Crystal	Space group	Case	Functional	Remark	Result	measured
In₄IrSc₅	P4/mmm	-	r2SCAN	-	elastic constant C33 122.5 GPa; elastic constant C44 63.83 GPa; largest spin moment on one atom 0.476 μB; Poisson's ratio (Hill average) 0.265; longitudinal speed of sound in a polycrystal 4.577 km/s; transverse speed of sound in a polycrystal 2.590 km/s	-
SnZnCoRh	F4̄3m	(110) face, slab thickness = 6.4 Å	PBEsol	-	mean distance to the nearest neighbour 2.561 Å; distance between the film's outermost nuclei 4.670 Å; shortest distance between two atoms 2.490 Å	-
Ta₄SrO₁₁	P6₃22	Fe substitutional on Ta (site 2 of 2), 1-in-8 replacement	PBEsol	-	net spin moment of the cell 3 μB; largest spin moment on one atom 2.132 μB	-
GaTa₄GeC₂	P6̄m2	-	SevenNet-l3i5 (machine-learned potential)	-	bulk modulus 186 GPa	-
AgBGeO₄	I4̄	neutral B monovacancy, 28-atom cell, μ_i = μ_i(pure element)	vdW-DF2	doubtful: it includes the strain energy of another functional's geometry	formation energy 6.34 eV	-
SnSc₂O₂	I4/mmm	-	MACE-MPA-0 (machine-learned potential)	-	formation energy -2.58 eV per atom	-
Pt5SSe9	P3m1	neutral Se vacancy (site 1 of 9), 45-atom cell, from the pure elements	HSE06+D3(BJ)	doubtful: it includes the strain energy of another functional's geometry	formation energy 2.50 eV	-
AgNaCl₆	P1̄	neutral Cl monovacancy (3-fold site), 32-atom supercell	HSE06+D3(BJ)	-	computed widest gap near the Fermi level 2.069 eV; computed gap between filled and empty levels 1.349 eV; net spin moment of the cell 1 μB; largest spin moment on one atom 0.352 μB	-
Cu₂PtCo	I4/mmm	(100) face, slab thickness = 5.5 Å	r2SCAN	-	density of states within about 0.2 eV of the Fermi level 0.508 states/eV per atom; spin polarisation near the Fermi level -40.76 %; largest spin moment on one atom 2.181 μB	-
PdIr₃Ca₂Ge₄	P4̄m2	neutral antisite Pd on the Ca sublattice, 30-atom cell, μ_i = μ_i(pure element)	PET-MAD-S 1.6 (machine-learned potential)	-	formation energy 2.75 eV	-
Pt₂SrBaTe₂	Imm2	-	B1WC	doubtful: it includes the strain energy of another functional's geometry	energy of mixing from BaPtTe and SrPtTe in the P63/mmc structure 7.593 meV/atom	-
MnBiAsO5	P-1	Ni substituting for Mn, 1 in 4	r2SCAN+rVV10	-	net spin moment of the cell 3 μB; largest spin moment on one atom 4.337 μB	-
SnZn₅Y₆	Immm	Sc substitutional on Y (next to 1 Sn, 6 Y and 7 Zn), doped with 16.7% scandium	PBEsol	-	density of states within about 0.4 eV of the Fermi level 0.755 states/eV per atom	-
TlFe₂S₂	I4/mmm	(100) face, slab thickness = 7.3 Å	BEEF-vdW	doubtful: it includes the strain energy of another functional's geometry	surface energy 0.80 J/m²	-
Cu₂RuBa₃O₉	P3̄m1	neutral antisite Ru on the Cu sublattice, 30-atom supercell	r2SCAN	-	mean outward shift of the defect site's first shell of neighbours -0.083 Å; largest shift of a host atom 0.152 Å	-
BiNb₃	Pm3̄n	-	LDA	-	density of states within about 0.4 eV of the Fermi level 0.722 states/eV per atom	-
RuWV₄	-	(110) film, thickness t ≈ 8 Å	HSE06	-	work function 4.80 eV	-
Fe2CoPdNi2	C2/m	(100) surface, 11.3 Å film	r2SCAN	-	work function 4.22 eV	-
VNbCSn	P3̄m1	Mo substitutional on vanadium, 1-in-8 replacement	vdW-DF2	doubtful: it includes the strain energy of another functional's geometry	substitution energy 0.70 eV	-
Al₂SiSe	I4̄2d	-	PBEsol	without LO-TO splitting	highest zone-center phonon 466 cm⁻¹	-
InHgCuTe₃	Cm	(010) face, slab thickness = 6.7 Å	HSE06	-	electron affinity 3.81 eV	-
LaY2In6	P6/mmm	(10-10) surface, 7.4 Å film	r2SCAN	-	surface energy 0.79 J/m²	-
LuAuAl	P31m	Y substituting for Lu, 1 in 9	vdW-DF2	-	density of states within about 0.4 eV of the Fermi level 0.508 states/eV per atom	-
InGaN2	-	(100) film, about 8 Å thick ({11-20} on the underlying hexagonal axes), with Al for the outermost In	HISS	-	computed smallest direct gap 2.813 eV	-
BiSrO₃	R3	neutral Li at an interstitial site, 30-atom supercell	TM	-	net spin moment of the cell 1 μB; largest spin moment on one atom 0.165 μB	-
Zn₂MgO₃	P3̄m1	-	HSE06	-	computed widest gap near the Fermi level 3.430 eV; computed gap between filled and empty levels 3.430 eV	Zn2MgO3 (alloy, P63mc): band gap 3.99 eV (film, optical transmission)
GaCr₂Ti₂S₈	Imm2	P substitutional on S (next to 2 Cr, 1 Ga and 1 Ti), 1-in-16 replacement	r2SCAN	-	substitution energy 1.49 eV	-
L12 AgPt₃	-	Ca substitutional on Ag, 1-in-8 replacement	HSE06	-	substitution energy -2.30 eV	-
RhGeTe	Pbca	(010) face, slab thickness = 9.6 Å	PBEsol	-	work function 4.42 eV	-
ZrIn₂I₆	R3̄	sheet, 2-layer slab	rVV10	-	cleavage energy 0.28 J/m²	-
ZnHf₂C	Cmcm	-	r2SCAN+SOC	doubtful: it includes the strain energy of another functional's geometry	formation energy -0.72 eV per atom	-
Ti₃SiO₈	P3m1	-	r2SCAN	-	volume 22.3 Å³ per atom	-